With PET-OMat-S (machine-learned potential), we obtain for Al6 Co1 Ir1 (Cm) a volume of 15.1 Å³/atom. Calculations on C3 Ge1 Si3 Sn1 (Amm2) with PET-OMat-S (machine-learned potential) yield a volume of 14.3 Å³/atom. Calculations on Al1 Mg4 Sn1 (P4/mmm) with PET-MAD-S 1.6 (machine-learned potential) yield a volume of 25.1 Å³/atom. Calculations on Au1 Cu4 Sn1 (C2) with LDA yield a volume of 13.5 Å³/atom. With r²SCAN, we obtain for ZrMoGe (Pnma) a volume of 17.5 Å³/atom. Calculations on Ga1 In2 N3 (Imm2) with PET-OMat-S (machine-learned potential) yield a volume of 14.5 Å³/atom. Calculations on Cu2 Mo1 Ti5 (I4/mmm) with GGA-PBEsol yield a volume of 14.9 Å³/atom. With r²SCAN, we obtain for Au4AgIn (C2/m) a volume of 18.1 Å³/atom. Calculations on Re2 S1 Se3 (P-1) with HSE06+D3 yield a volume of 20.1 Å³/atom. With HSE, we obtain for Ag8 Ba1 Sr1 Zn2 (P-6m2) a volume of 22.3 Å³/atom. Calculations on full-Heusler MnCo2Sn with PET-OMat-S (machine-learned potential) yield a volume of 13.4 Å³/atom. Experimentally, it has a volume of 13.57 Å³/atom (diffraction). Calculations on Ag1 Ga2 Na1 Se4 (I-4) with SOGGA yield a volume of 25.1 Å³/atom.